Formula & Symmetry & Case & Method & Remark & Result & experiment \\
\hline
B$_3$P$_2$Sb & Imm2 & pressure: 2 GPa & MS-B86bl & - & computed smallest direct gap 0.839 eV & - \\
PbCd3TeSSe2 & Cm & on the lattice of PbZn3TeSSe2 & HSE06 & doubtful: a control may not isolate what it is meant to, or may not be quite as described & computed smallest direct gap 2.442 eV & - \\
Mg3ZnO4 & P4/nmm & -1.5% biaxial strain in the (001) plane & DD-RSH-CAM & - & computed smallest direct gap 7.072 eV & - \\
Mg$_2$SrH$_6$ & P$\bar{3}$1m & (11$\bar{2}$0) in-plane biaxial strain of -2.25% & HSE06 & - & computed smallest direct gap 4.010 eV; energy relative to the unstrained cell 2.889 meV/atom; mean in-plane stress, positive in tension -1.619 GPa & - \\
ZnO & P6$_3$mc & biaxially strained by +1% in the (11$\bar{2}$0) plane, cell otherwise fixed & r²SCAN0 & - & computed smallest direct gap 3.412 eV; energy relative to the unstrained cell 2.530 meV/atom; mean in-plane stress, positive in tension 3.400 GPa & unstrained ZnO (wurtzite, P63mc): band gap = 3.2 eV \\
InScSb$_2$S$_6$ & R3m & (0001) in-plane biaxial strain of +3% & GW (G0W0@PBEsol) & - & computed smallest direct gap 1.021 eV & - \\
MgCN$_2$ & R$\bar{3}$m & - & evGW@r²SCAN & - & computed smallest direct gap 7.432 eV & - \\
BiLiO$_2$ & C2/c & - & LDA & - & computed smallest direct gap 1.679 eV & - \\
NbBiBa$_2$O$_6$ & R$\bar{3}$ & biaxially strained by +2% in the (0001) plane, cell otherwise fixed & r2SCAN & - & computed smallest direct gap 2.542 eV & NbBiBa2O6 (double perovskite, R-3): smallest direct gap = 3.24 eV (film, UV-vis transmission and reflection) \\
HgI2 & Cmc21 & at 1 GPa & DD-PBE0 & - & computed smallest direct gap 3.260 eV & HgI2 (tetragonal, P42/nmc) at ambient pressure: band gap = 2.13 eV (298 K) \\
Zn$_3$Be$_2$S$_4$Se & I$\bar{4}$m2 & - & PBE0+SOC & - & computed smallest direct gap 4.502 eV & - \\
Li2SnSSe2 & Imm2 & - & LDA & - & computed smallest direct gap 0.731 eV & - \\